DFT results

Within PET-OMat-S (machine-learned potential), tetragonal Ni$_{4}$PdPt$_{3}$ [P4mm] is found to have a formation enthalpy of -0.06 eV/atom.
Within PBEsol, rhombohedral GdP$_{2}$Y [R-3m] is found to have a unit-cell parameter a of 3.980 Å, a unit cell dimension c of 19.50 Å, a ρ of 5.739 g/cc, a mean nearest-neighbor separation of 2.812 Å, a min. P–1NN distance of 2.809 Å and a largest P–ligand distance in the first coordination shell of 2.819 Å.
tetragonal InLa$_{2}$Pd$_{2}$ [P4/mbm] was studied in MACE-MPA-0 (machine-learned potential), where its formation enthalpy equals -0.85 eV/atom.
tetragonal Pd$_{3}$Sc$_{4}$Zn [P4/mmm] was studied in optB88-vdW, where its formation enthalpy equals -0.84 eV/atom.
Within r2SCAN, tetragonal Cd$_{2}$S$_{2}$SeSn [I4mm] ((110)-plane biaxial strain: +1.5%) is found to have a unit-cell parameter a of 4.020 Å, a unit cell dimension c of 17.16 Å, a ρ of 5.829 g/cc, a mean nearest-neighbor separation of 2.753 Å, a min. Sn–1NN distance of 2.718 Å and a largest Sn–ligand distance in the first coordination shell of 3.118 Å.
Within HSE06, orthorhombic AgCNO [Cmcm] is found to have a theoretical E$_{g}$ of 3.20 eV. Experimentally, it has an optical gap of 4.0 eV (optical).
Within MS1, Mo2NbGe2 [P4/mbm] (remark: doubtful) is found to have a DOS near E$_{F}$ (about ±0.2 eV) of 0.813 states/eV per atom.
Within SevenNet-l3i5 (machine-learned potential), trigonal InN$_{2}$Sc [P3m1] (remark: without LO-TO splitting) is found to have a highest optical phonon frequency at Γ of 596 cm-1.
hexagonal GeIrTi [P-6m2] was studied in TM, where its DOS near E$_{F}$ (about ±0.2 eV) equals 0.654 states/eV per atom, its average Fermi velocity equals 4.333 10⁵ m/s and its ΔE (vs. Pnma phase) equals 19.07 meV atom⁻¹.
NiPtCuAl5 [P4mm] was studied in r2SCAN, where its V/N equals 13.8 A^3/atom.
Within RS-DDH, tetragonal CdO$_{2}$S$_{12}$Si$_{4}$Sr$_{4}$Zn [P-4] (+3% [100] uniaxial strain) is found to have a theoretical E$_{g}$ of 4.91 eV.
rhombohedral InMg$_{2}$N [R-3m] was studied in r2SCAN, where its bulk modulus B$_{0}$ equals 67 GPa.
Lu3YO6 [R-3] (on the lattice of Lu3ScO6) was studied in HSE06, where its theoretical minimum vertical band gap equals 5.742 eV.
Within r2SCAN+rVV10, monoclinic MoSe$_{2}$ [C2/m] is found to have a unit-cell parameter a of 13.91 Å, a lattice constant b of 3.295 Å, a unit cell dimension c of 5.933 Å, a ρ of 6.663 g/cc, a mean nearest-neighbor separation of 2.535 Å and a lattice parameter β (conventional cell) of 111.5 degrees. Experiment gives MoSe2 (P63/mmc) a density of 6.9 g/cm³.
Within HSE06, Ba9Ge4O [I4/m] (+1.5% uniaxial strain along [001]) is found to have a V/N of 36.6 A^3/atom.
trigonal Ag$_{3}$Ba$_{2}$NiSi$_{2}$ [P3m1] was studied in PBEsol+DMFT, where its largest persistent d-electron local moment in the paramagnet equals 0.087 μB, its maximum short-time (τ = 0) d-shell moment equals 0.933 μB and its mass enhancement m*/m equals 1.145.
trigonal MgPb$_{3}$Se$_{6}$Sn$_{2}$ [P3m1] was studied in HSE06, where its theoretical E$_{g}$ equals 0.33 eV.
Au [Fm-3m] (-1.2% uniaxial strain along [110]) was studied in EAM (force field), where its V/N equals 16.9 A^3/atom. Experimentally, unstrained Au (Fm-3m) has a volume of 16.88 Å³/atom (293 K, diffraction).
Within HSE06+D3, Cl [Cmce] (+0.75% uniaxial strain along [100]) is found to have an effective mass of electrons of 4.04 m_0.
Within PET-OMat-S (machine-learned potential), trigonal BiGa$_{3}$PSb [P3m1] is found to have a C$_{44}$ of 23.87 GPa, a Poisson's ratio from the Hill-averaged bulk and shear moduli of 0.263, a longitudinal acoustic velocity (polycrystalline average) of 3.768 km s⁻¹, an aggregate shear-wave velocity V$_{S}$ of 2.137 km s⁻¹ and a Debye temperature (elastic) of 232.8 K.
Within LAK, tetragonal BiO$_{2}$Y$_{2}$ [I4/mmm] (under 2.5 GPa pressure) is found to have a DOS near E$_{F}$ (about ±0.2 eV) of 0.112 states/eV per atom.
monoclinic Mg$_{3}$S$_{2}$SeTeZn [C2] was studied in mBJ, where its harmonic mean of the directional hole effective masses equals 0.735 m_0.
Within PBEsol, Cs2CrClBr5 [I4mm] (+2.4% biaxial strain in the (001) plane, other dimensions held) is found to have a net magnetic moment μ of 0.23 μ_B/atom.
tetragonal Al$_{4}$Cu$_{3}$Ir [P4/mmm] was studied in MACE-MPA-0 (machine-learned potential), where its formation enthalpy equals -0.37 eV/atom.